Calculated properties

r2SCAN gives PbSn2Se3 in P-3m1 (remark: without LO-TO splitting) a highest zone-center phonon of 158 cm⁻¹.
HISS predicts that RaCaSe2 (radium calcium selenide) in R-3m, No. 166 (remark: without LO-TO splitting) has a highest zone-center phonon of 201 cm⁻¹.
SevenNet-0 (machine-learned potential) gives intermetallic VPd2Al in Fm-3m, No. 225 (using the VNi2Al cell parameters) (remark: without LO-TO splitting) a highest zone-center phonon of 351 cm⁻¹.
DD-r²SCANH+SOC predicts that Ga2BAlN3P in Pm, No. 6 has a computed smallest direct gap of 2.242 eV.
Experimentally, BeTe (zinc blende (B3), F-43m) has a bulk modulus of 66.8 GPa (powder, 300 K). r2SCAN gives beryllium telluride in Cmc2_1, No. 36 a bulk modulus of 59 GPa.
r2SCAN gives ZrTi2O6 (zirconium titanium oxide) in Cm, No. 8 (at 10 GPa) (remark: without LO-TO splitting) a highest zone-center phonon of 846 cm⁻¹.
r2SCAN gives Sc6Sn2O (scandium tin oxide) in Fm-3m, No. 225 a volume of 20 Å³ per atom.
Experiment gives unstrained Ag2CdSiS4 (Pmn21) a band gap of 2.56 eV (powder, diffuse reflectance). B1WC gives Ag2CdSiS4 in Pmn21 (+1.6% biaxial strain in the (010) plane) a computed band gap of 2.1 eV.
r2SCAN gives LaMn2Sb2 (lanthanum manganese antimonide) in P-3m1, No. 164 a magnetic moment of 0.0 μB per atom.
PBEsol predicts that ordered HfRhAs0.5P0.5 in P-4m2, No. 115 has a hole mass (harmonic mean over directions) of 0.293 m_e, a shear modulus (Hill average) of 60.06 GPa, a Young's modulus (Hill average) of 161.5 GPa, an elastic constant C11 of 263.1 GPa and an elastic constant C12 of 112.0 GPa.
PBEsol predicts that intermetallic TaHfWMo in F-43m, No. 216 (using the TaNbWMo cell parameters) has a density of states within about 0.2 eV of the Fermi level of 1.057 states/eV per atom, a mean Fermi velocity of 5.912 10⁵ m/s, a Drude plasma energy (mean over directions) of 8.600 eV and a resistivity times mean free path, ρλ (mean over directions) of 4.810 10⁻¹⁶ Ω m².
r²SCAN+D3(BJ) gives ordered Sr0.5Ca0.5S3 in P-4, No. 81 a mean electronic relative permittivity of 6.233 and a long-wavelength refractive index (mean over directions) of 2.497.